First-principles data

formula & space group & system & functional & remark & result & experimental value \\
\hline
Al$_{2}$CuNi & No. 119 & - & PBEsol & - & formation energy -0.38 eV/atom & - \\
Mg4SSe2Te & R3m & - & PET-OMat-S (machine-learned potential) & without LO-TO splitting & highest zone-center phonon frequency 348 cm-1 & - \\
LaAgAu3In & R3m & - & HSE06 & - & formation energy -0.50 eV/atom & - \\
Zn$_{3}$Hg$_{3}$Se$_{3}$STe$_{2}$ & No. 8 & - & PET-OMat-S (machine-learned potential) & - & formation energy -0.37 eV/atom & - \\
tungsten monophosphide & No. 109 & - & PBEsol & - & volume 14.3 Å³/atom & WP (Pnma): volume 14.39 Å³/atom (diffraction) \\
MnNiTe4 & P2/m & - & LDA & - & density of states within about 0.4 eV of the Fermi level 0.698 states/eV per atom; spin polarisation near the Fermi level -17.25 %; largest spin moment on one atom 2.799 μB & - \\
Sn$_{2}$Pb$_{3}$CdS$_{6}$ & No. 6 & - & PET-MAD-S 1.6 (machine-learned potential) & - & highest zone-centre vibration of the computed cell 266.9 cm⁻¹; energy of mixing from Pb2SnS3 and Cd2SnS3 in the Pmmn structure 7.850 meV/atom & - \\
blue gold (In$_{2}$Au) & - & +1.6% strain along the [111] axis, no transverse cell relaxation & r2SCAN & - & mean distance to the nearest neighbour 2.858 Å; shortest distance from Au to its first shell of neighbours 2.858 Å; longest distance from Au to its first shell of neighbours 2.875 Å & - \\
GaScY$_{2}$N$_{4}$ & No. 160 & - & HSE06 & - & computed band gap 1.54 eV & - \\
Ga$_{2}$Zr$_{3}$Nb & No. 42 & - & PBEsol & - & formation energy -0.46 eV/atom & - \\
In$_2$AlGaS$_4$ & No. 1 & - & PBEsol & - & volume 23.6 Å³/atom & - \\
VPt & Cmmm & - & HISS & without LO-TO splitting & highest zone-center phonon frequency 345 cm-1 & - \\
ZrTaMo2Ge2 & P4mm & - & PBEsol & - & formation energy -0.38 eV/atom & - \\
NiRuTaW & No. 47 & - & optPBE-vdW & - & volume 14.8 Å³/atom & - \\
Ga$_{3}$In$_{2}$N$_{5}$ & No. 44 & - & PBEsol & - & volume 12.9 Å³/atom & - \\
MoTa$_{3}$N$_{2}$ & No. 156 & - & optPBE-vdW & - & formation energy -0.68 eV/atom & - \\
cubic boron monoarsenide & No. 216 & under +1.12% shear between [110] and [001] & r2SCAN & - & energy relative to the unstrained cell 0.845 meV/atom; shear stress 1.763 GPa & - \\
Sc$_{4}$BS$_{3}$ & No. 65 & - & r2SCAN & - & lattice constant a 7.362 Å; lattice constant b 10.31 Å; lattice constant c 3.619 Å; density 3.466 g/cm³; mean distance to the nearest neighbour 2.494 Å & - \\
Ni$_{3}$PtO$_{6}$ & No. 146 & +2% equibiaxial strain in (0001) & MACE-MPA-0 (machine-learned potential) & without LO-TO splitting & highest zone-center phonon frequency 546 cm-1 & - \\
cubic perovskite strontium ferrate(IV) & No. 221 & +3% equibiaxial strain in (110) & HSE06 & - & lowest optical phonon at the zone centre (negative if imaginary) 121.0 cm⁻¹ & - \\
SnTiBa$_{2}$Se$_{6}$ & No. 225 & - & HSE06 & doubtful & density of states within about 0.2 eV of the Fermi level 0.265 states/eV per atom & - \\
Ir$_{3}$WTi$_{4}$ & No. 139 & - & r2SCAN & - & density of states within about 0.2 eV of the Fermi level 0.514 states/eV per atom & - \\
Cd$_{2}$OTe & No. 122 & -1.5% equibiaxial strain in (001) & HSE06 & - & volume 23.6 Å³/atom & - \\
InBY$_{4}$Sb$_{6}$ & No. 8 & - & PBEsol & - & formation energy -0.28 eV/atom & - \\